Simulation summary

Task: estimate the DFT (r2SCAN) result for SbBO$_3$ (No. 161).
Answer: net spin moment 0.00 μ_B/atom

Q: What does BEEF-vdW give for Sr$_2$FeInO$_5$ (No. 46)?
A: The calculated minimum direct energy gap is 1.69 eV.

Task: estimate the r2SCAN+D4 result for Th$_2$ZnH$_4$ (No. 140).
Answer: ρ 9.62 g/cm^3, E$_{compound}$ − E$_{competing}$ phases 49 meV per atom and density of states at the Fermi energy 0.36 per eV per atom

Q: What does DFT (PBE) give for RbFe$_2$O$_3$(OH) (No. 40)?
A: The ρ is 3.55 g/cm^3, the E$_{compound}$ − E$_{competing}$ phases is -5 meV per atom and the cohesive energy (E$_{coh}$) is 4.52 eV per atom.

Q: What does DFT (r2SCAN) give for La2Pd6Ge (Fm-3m)?
A: The net spin moment is 0.00 μ_B/atom.

In the lab, Rh2O3 (phase not stated) shows a formation enthalpy of -383 kJ/mol (298 K).
Q: What does DFT (r2SCAN) give for Rh$_2$O$_3$(II)?
A: The enthalpy of formation is -0.89 eV per atom.

Experimentally, Li2MnO3 (C2/m) has a formation enthalpy of -2.13 eV/atom (powder, quoted experimental value).
Task: estimate the DFT (r2SCAN) result for Li$_2$MnO$_3$ (No. 71).
Answer: enthalpy of formation -2.19 eV per atom

Q: What does DFT (r2SCAN) give for ScRuAl (No. 63)?
A: The atomic volume is 16.5 Å³ per atom.

Task: estimate the hybrid DFT (HSE06) result for ordered Cs$_{0.75}$Li$_{0.25}$Pb (No. 160).
Answer: calculated band-gap energy 1.17 eV

Q: What does DFT (r2SCAN) give for KNaBe$_2$F$_6$ (No. 15)?
A: The modulus of rigidity (G) is 24.5 GPa and the tensile modulus is 62 GPa.

Q: What does DFT (r2SCAN) give for W$_2$Re$_4$B$_3$ (No. 72)?
A: The incompressibility is 384 GPa.

Q: What does r2SCAN+U give for TiV$_3$O$_6$ (No. 146)?
A: The ρ is 4.80 g/cm^3 and the E$_{compound}$ − E$_{competing}$ phases is -2 meV per atom.

Task: estimate the DFT (PBE) result for ScBO$_3$ (No. 155).
Answer: enthalpy of formation -2.95 eV per atom

Q: What does DFT (r2SCAN) give for ZrNbTc2 (Fm-3m)?
A: The net spin moment is 0.00 μ_B/atom.

Q: What does r2SCAN+rVV10 give for MgGa$_2$Te$_4$ (No. 4)?
A: The ρ is 4.95 g/cm^3, the E$_{compound}$ − E$_{competing}$ phases is 56 meV per atom and the cohesive energy (E$_{coh}$) is 3.07 eV per atom.

Q: What does r2SCANh give for Cu$_2$MgZrO$_4$ (No. 164)?
A: The enthalpy of formation is -1.93 eV per atom.